Computed values

CuZn2AlSe4 (I-42m) by Boltzmann equation in r2SCAN+rVV10 -> off-diagonal share of the lattice thermal conductivity at 300 K from r2SCAN Boltzmann transport 1.41 %, anisotropy factor κ_lat(max)/κ_lat(min) at T = 300 K from the BTE with the r2SCAN meta-GGA 1.05, minimum principal component of κ_ph(300 K) from the BTE at the r²SCAN level 9.35 W m⁻¹ K⁻¹, average frequency-normalised phonon linewidth at 300 K (Boltzmann transport, r2SCAN) 1.26 %, average lattice thermal conductivity at 300 K (r2SCAN+rVV10) 9.5 W m⁻¹ K⁻¹
Cd2SnSiP4 (I-4) by r2SCAN+rVV10 -> atomic volume 23.1 Å3/atom
Hf₂ZrC₃ (P3̄m1) by the Boltzmann equation for a metal (on r2SCAN's electron-phonon coupling, with PBEsol's spin-orbit correction) -> conduction-electron mean free path at 300 K calculated with r2SCAN plus any correction for spin-orbit interaction 25.0 nm, ρ_ph(300 K) from r2SCAN with any SOC correction 15.10 μΩ·cm, r2SCAN square-wire resistivity ρ (w = 8 nm, T = 300 K, any SOC correction included) 58.0 μΩ·cm, Drude relaxation time at 300 K (r2SCAN, with any spin-orbit correction) 29.2 fs, resistivity anisotropy ρ_max/ρ_min (r2SCAN, with any spin-orbit correction) 1.00, ρ_ph(300 K) along the best-conducting direction (r2SCAN, SOC-corrected where applicable) 15.10 μΩ·cm
Ba2TeCl2 (P-3m1) by HSE06 -> calculated bandgap 3.73 eV
RhTh₃Te₂ (P4/mmm) by r2SCAN, intrinsic part, bands filled at 300 K (remark: without its moments) -> unconventional spin Hall conductivity (r²SCAN, spin polarisation along the spin flow) 21 ħ/e S/cm, spin Hall conductivity (r2SCAN) -400 ħ/e S/cm
SrLa2Te4 (I-42d), (110) surface by r2SCAN -> surface energy σ 0.54 J/m²
luzonite-type In₀.₂₅Ga₀.₇₅P by r2SCANh -> high-frequency relative permittivity 9.01, lowest zone-center optical phonon frequency 89 cm^-1, top of the phonon spectrum at Γ with the LO–TO correction applied 387 cm^-1
rock-salt ScS (Fm3̄m) by r2SCAN -> atomic volume 17.7 Å3/atom [experimental value: volume 17.23 Å³/atom (diffraction)]